Calculated properties

AM05 gives cubic lanthanum(III) fluoride (space group #221) a calculated electronic band gap of 7.03 eV. Experiment gives LaF3 (P-3c1) a band gap of 10.0 eV (approximate). PET-MAD-S 1.6 (machine-learned potential) predicts that NiAs-type molybdenum mononitride (space group #194) (uniaxial strain ε = -2.4% along [0001]) has a volume of 9.9 Å³ per atom. In the lab, unstrained MoN (P63mc) shows a volume of 10.01 Å³/atom (diffraction). BLYP gives orthorhombic Co5FeMnPt (space group #47) a DOS near E_F (about ±0.2 eV) of 1.475 states/eV per atom, a spin polarization near the Fermi level of -7.24 % and a largest single-site spin moment (m_max) of 2.522 Bohr magnetons. MACE-MPA-0 (machine-learned potential) gives trigonal C7GeSi7Sn (space group #156) a formation energy per atom of 0.05 eV per atom. AM05 predicts that monoclinic GaInSb2 (space group #8) has a formation energy per atom of 0.00 eV per atom. DFT-r2SCAN gives hexagonal AuBiS2 (space group #187) a formation energy per atom of -0.21 eV per atom. PBE0@PBE predicts that cubic AlGa3N4 (space group #215) (+2% isotropic strain within the (001) plane) has a calculated direct gap E_g,dir of 4.052 eV. In the lab, AlGa3N4 (alloy, P63mc) shows a band gap of 3.95 eV (film, 106 nm, 300 K, spectroscopic ellipsometry). DFT-PBEsol gives orthorhombic Hf3O8Zr (space group #38) (uniaxial strain ε = -0.8% along [010]) a calculated direct gap E_g,dir of 4.427 eV. DFT-PBE predicts that tetragonal InSSeTl (space group #123) (at 1 GPa) has a volume of 24.9 Å³ per atom. rSCAN predicts that monoclinic Ge4SSe3 (space group #6) has a m_e* of 0.25 mₑ. DFT-PBE gives orthorhombic AlPt3SiZn3 (space group #38) a volume of 14.8 Å³ per atom. DFT (LDA) predicts that Sc2InGaS6 (space group Cm) (remark: without LO-TO splitting) has a top zone-centre optical mode of 416 cm^-1.